Simulation summary

| crystal | symmetry | system | method | remark | result | experiment |
|---|---|---|---|---|---|---|
| CaAl2Ge2 (calcium aluminum germanide) | No. 164 | - | optB88-vdW | - | atomic volume 21.7 A^3/atom | volume 21.68 Å³/atom (293 K, diffraction) |
| tetragonal perovskite PbTiO3 | - | biaxially strained by +2.4% in the (001) plane | optB88-vdW | - | energy relative to the unstrained structure 8.844 meV per atom; mean in-plane stress σ∥ (positive = tensile) 5.010 GPa | - |
| rock salt YS | - | - | r²SCAN | - | C44 25.85 GPa; Drude ħω_p (rms average over x, y and z) 6.864 eV; mean ρ0 × λ over crystal directions 10.07 10⁻¹⁶ Ω m²; Poisson's ratio from the Hill-averaged bulk and shear moduli 0.295; polycrystalline longitudinal sound velocity 5.856 km s⁻¹; polycrystalline transverse sound velocity 3.157 km s⁻¹ | C44 30 GPa, Poisson's ratio 0.284 (NaCl type, polycrystal), longitudinal speed of sound 5.79 km/s (from the elastic constants, on a single crystal), transverse speed of sound 3.18 km/s (from the elastic constants, on a single crystal) |
| B2 MgLa | No. 221 | uniaxially strained by -2% along [001] | PET-OMat-S (machine-learned potential) | without LO-TO splitting | highest Γ-point phonon frequency 194 1/cm | - |
| TaRhAl2 | P4/mmm | - | GGA-PBEsol | - | C13 140.8 GPa; C33 237.6 GPa; C44 115.6 GPa; Drude ħω_p (rms average over x, y and z) 5.259 eV; intraband plasma energy for polarisation parallel to the basal plane 5.747 eV; ωp ∥ c 4.115 eV | - |
| intermetallic CuIr | No. 123 | - | PET-OMAD-S (machine-learned potential) | - | polycrystalline shear modulus in the Voigt-Reuss-Hill approximation 82.09 GPa; polycrystalline Young's modulus (Hill) 220.5 GPa; C11 358.2 GPa; C12 228.3 GPa; C13 177.7 GPa; C33 271.1 GPa | - |
| rock salt ScSb | - | - | BLYP | - | DOS near EF (about ±0.2 eV) 0.171 states/eV per atom; average Fermi velocity 5.850 10⁵ m/s | - |
| Sc2GaN3 | I4/mmm | -1.5% uniaxial strain along [001] | MACE-MPA-0 (machine-learned potential) | - | atomic volume 11.0 A^3/atom | - |
| NaCl-type SrS | - | - | PBEsol on HSE06 bands+SOC | - | μn (directional avg., T = 300 K) 55.19 cm2/V·s | - |
| Y2MgB6 (yttrium magnesium boride) | No. 166 | - | LDA | - | DOS near EF (about ±0.4 eV) 0.316 states/eV per atom | - |
| cubic BaF2 | Fm-3m | -1.2% uniaxial strain along [001] | GGA-PBEsol | - | mass per unit volume 4.995 g/cc; average distance from each atom to its closest neighbor 2.665 Å; minimum distance from F to its nearest neighbors 2.665 Å; longest F–neighbour distance in the first coordination sphere 2.665 Å; average transverse strain 0.384 % | BaF2 (Fm-3m): density 4.89 g/cm³ (undoped) |
| SrRu2P2 (strontium ruthenium phosphide) | No. 139 | - | PET-OMAD-S (machine-learned potential) | - | atomic volume 17.7 A^3/atom | - |